First-principles data

According to GGA-PBEsol, intermetallic Cu5Sn [Cmmm] has a density ρ of 9.289 g/cm³, a mean NN distance of 2.551 Å, a cell parameter a of 3.827 Å, a unit-cell parameter b of 10.70 Å, a c-axis lattice parameter of 3.810 Å and a Cu-site bond length averaged over the 12 nearest neighbours of 2.636 Å.

According to HSE06, Mg4Be3S6Se [R3m] has a density ρ of 2.429 g/cm³, a mean NN distance of 2.257 Å, a cell parameter a of 3.760 Å, a c-axis lattice parameter of 66.27 Å and a Be-site bond length averaged over the 4 nearest neighbours of 2.225 Å.

According to r²SCAN, K2RuCl6 [P-3m1] has a density ρ of 2.782 g/cm³, a mean NN distance of 2.557 Å, a cell parameter a of 6.800 Å, a c-axis lattice parameter of 5.844 Å and a mean first-shell distance ⟨R⟩ for the Cl site of 2.334 Å. Measurements on K2RuCl6 (Fm-3m) find a density of 2.782 g/cm³.

At the HSE06 level, H4MnSb3NS6 [R3] shows a density ρ of 3.443 g/cm³, a mean NN distance of 1.956 Å, a cell parameter a of 9.687 Å, a c-axis lattice parameter of 11.23 Å and a Sb-site bond length averaged over the 3 nearest neighbours of 2.458 Å.

At the r²SCAN level, Be3Hg5S7Se [P3m1] shows a density ρ of 6.357 g/cm³, a mean NN distance of 2.315 Å, a cell parameter a of 3.873 Å, a c-axis lattice parameter of 26.81 Å and a Be-site bond length averaged over the 4 nearest neighbours of 2.258 Å.

According to r²SCAN+rVV10, RhSBr [P3m1] has a density ρ of 5.782 g/cm³, a mean NN distance of 2.414 Å, a cell parameter a of 3.456 Å, a c-axis lattice parameter of 5.965 Å and a S-site bond length averaged over the 3 nearest neighbours of 2.314 Å.

According to HSE06, the tin mercury sulfide SnHg3S4 [P-43m] (-1% biaxial strain parallel to (001)) has a density ρ of 6.366 g/cm³, a mean NN distance of 2.600 Å, a smallest first-neighbour distance of tin of 2.751 Å, a largest Sn–ligand distance in the first coordination shell of 2.751 Å and an ε_zz (z normal to the (001) plane) of 1.519 %.

According to GGA-PBEsol, intermetallic ZnNi5 [Cmmm] has a density ρ of 9.279 g/cm³, a mean NN distance of 2.446 Å, a cell parameter a of 3.502 Å, a unit-cell parameter b of 10.49 Å, a c-axis lattice parameter of 3.496 Å and a Zn-site bond length averaged over the 12 nearest neighbours of 2.487 Å.

According to r²SCAN, Ru2RhAl [P4/mmm] has a density ρ of 10.05 g/cm³, a mean NN distance of 2.614 Å, a cell parameter a of 4.358 Å, a c-axis lattice parameter of 2.889 Å and a Rh-site bond length averaged over the 8 nearest neighbours of 2.614 Å.

At the r²SCAN+rVV10 level, TiSTe [Aem2] shows a density ρ of 4.749 g/cm³, a mean NN distance of 2.529 Å, a cell parameter a of 12.97 Å, a unit-cell parameter b of 3.602 Å, a c-axis lattice parameter of 6.215 Å and a Ti-site bond length averaged over the 3 nearest neighbours of 2.402 Å.

At the HSE06 level, Pb3GeS4 [Pmn21] shows a density ρ of 6.502 g/cm³, a mean NN distance of 2.640 Å, a cell parameter a of 11.72 Å, a unit-cell parameter b of 6.029 Å, a c-axis lattice parameter of 5.944 Å and a Ge-site bond length averaged over the 6 nearest neighbours of 2.962 Å.

At the r²SCAN level, ZrPo [P63/mmc] shows a density ρ of 9.403 g/cm³, a mean NN distance of 3.047 Å, a cell parameter a of 3.812 Å, a c-axis lattice parameter of 8.427 Å and a Zr-site bond length averaged over the 6 nearest neighbours of 3.047 Å. Experiment gives ZrPo (P63/mmc) a = 4.031, c = 6.907 Å (diffraction).

According to r²SCAN, intermetallic In2CoAu3Sn3 [P3m1] (remark: not the ground state) has a density ρ of 9.930 g/cm³, a mean NN distance of 2.761 Å, a cell parameter a of 4.620 Å, a c-axis lattice parameter of 11.18 Å and a Co-site bond length averaged over the 10 nearest neighbours of 3.004 Å.

According to r²SCAN, the lithium cadmium telluride Li2CdTe2 [P21/m] has a density ρ of 4.606 g/cm³, a mean NN distance of 2.844 Å, a cell parameter a of 4.522 Å, a unit-cell parameter b of 4.499 Å, a c-axis lattice parameter of 13.53 Å and a lattice angle β of the conventional cell of 91.90 °.

At the r²SCAN level, intermetallic WMo2Ni2 [I4mm] shows a density ρ of 12.01 g/cm³, a mean NN distance of 2.560 Å, a cell parameter a of 3.128 Å, a c-axis lattice parameter of 13.94 Å and a Ni-site bond length averaged over the 14 nearest neighbours of 2.735 Å.

At the GGA-PBEsol level, intermetallic Co2PtNi9 [P4/mmm] shows a density ρ of 10.75 g/cm³, a mean NN distance of 2.442 Å, a cell parameter a of 3.518 Å, a c-axis lattice parameter of 10.50 Å and a Co-site bond length averaged over the 12 nearest neighbours of 2.458 Å.

According to GGA-PBEsol, the samarium gold germanide SmAu2Ge2 [I4/mmm] has a density ρ of 11.42 g/cm³, a mean NN distance of 2.678 Å, a cell parameter a of 4.401 Å, a c-axis lattice parameter of 10.36 Å and an Au-site bond length averaged over the 4 nearest neighbours of 2.594 Å.

According to r²SCAN, the zinc silicide ZnSi5 [Cmmm] has a density ρ of 3.924 g/cm³, a mean NN distance of 2.609 Å, a cell parameter a of 3.449 Å, a unit-cell parameter b of 12.51 Å, a c-axis lattice parameter of 4.039 Å and a Si-site bond length averaged over the 12 nearest neighbours of 2.756 Å.

At the r²SCAN level, intermetallic Ni5RuAl6 [Cmmm] shows a density ρ of 6.404 g/cm³, a mean NN distance of 2.473 Å, a cell parameter a of 4.090 Å, a unit-cell parameter b of 12.29 Å, a c-axis lattice parameter of 5.741 Å and a Ni-site bond length averaged over the 8 nearest neighbours of 2.495 Å.

At the GGA-PBEsol level, the gadolinium nickel aluminum silicide Gd2NiAl4Si2 [I4/mmm] shows a density ρ of 5.566 g/cm³, a mean NN distance of 2.601 Å, a cell parameter a of 4.090 Å, a c-axis lattice parameter of 19.16 Å and a Gd-site bond length averaged over the 9 nearest neighbours of 2.988 Å.

At the GGA-PBEsol level, Hg2GeSiAs4 [Aem2] shows a density ρ of 6.705 g/cm³, a mean NN distance of 2.447 Å, a cell parameter a of 8.297 Å, a unit-cell parameter b of 8.298 Å and a c-axis lattice parameter of 11.53 Å.

At the r²SCAN level, Al5P2AsSb2 [Imm2] shows a density ρ of 3.520 g/cm³, a mean NN distance of 2.473 Å, a cell parameter a of 4.096 Å, a unit-cell parameter b of 4.097 Å, a c-axis lattice parameter of 28.97 Å and an Al-site bond length averaged over the 4 nearest neighbours of 2.512 Å.

According to GGA-PBEsol, MnGe4S5 [I4] ((110)-layered antiferromagnetic order) has a density ρ of 4.514 g/cm³ and a mean NN distance of 2.537 Å.

According to GGA-PBEsol, intermetallic MnCrIr2 [P2/m] has a density ρ of 16.40 g/cm³, a mean NN distance of 2.528 Å, a cell parameter a of 4.554 Å, a unit-cell parameter b of 2.641 Å, a c-axis lattice parameter of 8.274 Å and a lattice angle β of the conventional cell of 90.01 °.

According to r²SCAN, LaSb [P4/mmm] has a density ρ of 7.099 g/cm³, a mean NN distance of 3.437 Å, a cell parameter a of 4.205 Å, a c-axis lattice parameter of 3.448 Å and a minimum pair distance r_min around La sites of 3.437 Å.

According to r²SCAN, intermetallic TaZrAl4 [F-43m] has a density ρ of 6.383 g/cm³, a mean NN distance of 2.743 Å, a cell parameter a of 7.341 Å and a Ta-site bond length averaged over the 16 nearest neighbours of 3.077 Å.

At the r²SCAN level, CuInSeS [P-4] shows a density ρ of 5.261 g/cm³, a mean NN distance of 2.391 Å, a cell parameter a of 5.662 Å, a c-axis lattice parameter of 11.40 Å and an In-site bond length averaged over the 4 nearest neighbours of 2.556 Å.

At the HSE06+D3 level, CBrN [I4mm] shows a density ρ of 2.112 g/cm³, a mean NN distance of 1.364 Å, a cell parameter a of 5.398 Å, a c-axis lattice parameter of 5.715 Å and a mean first-shell distance ⟨R⟩ for the Br site of 1.778 Å. Measurements on CBrN (Pmmn) find a density of 2.01 g/cm³ (291 K).

At the GGA-PBEsol level, intermetallic MnFe2PtCo2 [P4mm] (remark: doubtful) shows a density ρ of 11.10 g/cm³, a mean NN distance of 2.463 Å, a cell parameter a of 2.752 Å, a c-axis lattice parameter of 9.473 Å and a Co-site bond length averaged over the 12 nearest neighbours of 2.538 Å.

At the r²SCAN+D3(BJ) level, Zr3PtS6Se2 [P3m1] shows a density ρ of 4.983 g/cm³, a mean NN distance of 2.541 Å, a cell parameter a of 3.669 Å, a c-axis lattice parameter of 23.41 Å and a Zr-site bond length averaged over the 6 nearest neighbours of 2.580 Å.

At the r²SCAN level, intermetallic VW [Pm-3m] shows a density ρ of 13.52 g/cm³, a mean NN distance of 2.656 Å, a cell parameter a of 3.066 Å and a minimum pair distance r_min around W sites of 2.656 Å.

According to r²SCAN+rVV10, PdTeBr [C2/m] has a density ρ of 6.600 g/cm³, a mean NN distance of 2.555 Å, a cell parameter a of 13.21 Å, a unit-cell parameter b of 3.705 Å, a c-axis lattice parameter of 7.622 Å and a lattice angle β of the conventional cell of 122.1 °.